First-principles data

1. Ag14Sb12O37 (Imm2): r²SCAN volume 13.2 Å³ per atom
2. CsRb(SH)(SeH) (Pm): r2SCAN+rVV10 energy of formation -0.87 eV per atom
3. CdZnTe2 (I-42d): HSE06+D3 energy of formation -0.50 eV per atom
4. EuIn16HfAs6Se36 (P1): HSE computed band gap 0.75 eV
5. La3Al5SiO14 (P3): an estimate of Ce³⁺'s light (r2SCAN+U ΔSCF and a learned potential's force constants) estimated Stokes shift of Ce³⁺ 0.44 eV, estimated width of each of Ce³⁺'s two emission bands at 300 K 271 meV
6. Sc2C (Fd-3m): r²SCAN density 3.19 g/cm³, energy above competing phases -77 meV/atom, cohesive energy 5.80 eV/atom, states at Fermi level 0.55 per eV per atom
7. Lu2Si2O7 (Fd-3m): HSE energy of formation -3.21 eV per atom
8. Ta27Fe24Si(0001) surface (R-3m): r²SCAN adsorption energy of whole CH4 in r2SCAN -0.27 eV
9. Mg15BeO16(001) surface (P42/nmc): r²SCAN surface energy 0.18 J/m²
10. CaCdPd2Sn4O12(011) surface (Pmmm): r2SCAN+rVV10 (remark: may be polar) surface energy 1.61 J/m²
11. CsHg4In2Ga3Se6S6 (P1): r²SCAN energy of formation -0.66 eV per atom
12. Tc5CoIr2 (Amm2): r²SCAN volume 13.7 Å³ per atom
13. PdAu9Ta12N10 (Pm): r²SCAN volume 13.3 Å³ per atom
14. ThNH (P4/nmm): HSE computed least direct gap 2.59 eV, computed band gap with spin-orbit coupling 2.57 eV
15. BaCu9Al4 (Ima2): r²SCAN shear modulus 44 GPa, Young's modulus 115 GPa
16. Cr7Nb5O24 (Cmm2): r²SCAN density 5.27 g/cm³, energy above competing phases 16 meV/atom, cohesive energy 6.08 eV/atom, states at Fermi level 0.14 per eV per atom
17. Lu2Hf2O7(110) surface (Ama2), against: InP: r²SCAN semilocal ionisation energy 6.71 eV, semilocal electron affinity 2.50 eV
18. MgCdS2 (Pna21): r2SCAN+rVV10 shear modulus 18 GPa, Young's modulus 49 GPa
19. CuI(130) surface (Cmcm): r2SCAN+rVV10 surface energy 0.14 J/m²
20. Zn2SeS (Pna21): r²SCAN computed band gap 2.33 eV
21. YThSi2 (C2/c): r²SCAN bulk modulus 94 GPa
22. Hf2AlN MAX phase (P63/mmc), compare: mixture: LDA against the same mixture relaxed again energy in LDA above the mixture of its competing phases 4 meV per atom
23. ThCoGaH2(10-12) surface (P63/mmc): RPBE adsorption energy of whole N2 in RPBE -0.53 eV
24. AcP (P63/mmc): r²SCAN energy of formation -1.73 eV per atom
25. Pt3Ga2Si4 (Imm2): r²SCAN volume 16.3 Å³ per atom
26. FeAl2VO6 (R3): HSE energy of formation -2.68 eV per atom
27. MnFe6Co (R-3m), (11-23) surface: r²SCAN surface energy 2.53 J/m²
28. Ti7Nb2C6Sb2 (C2/m): r²SCAN computed band gap 0.00 eV
29. MgAgAs-type ScAuSn: HSE computed least direct gap 1.68 eV, computed band gap with spin-orbit coupling 0.16 eV
30. Ca3Sn2Sb2Te2 (P-3m1): r2SCAN+rVV10 volume 31.1 Å³ per atom
31. NaLaY6Zr2N10 (P-6m2): r²SCAN volume 14.4 Å³ per atom
32. 1T-SnSe2 (P-3m1): QSGW least direct gap by QSGW 2.25 eV [measured: smallest direct gap = 1.62 eV (optical measurement)]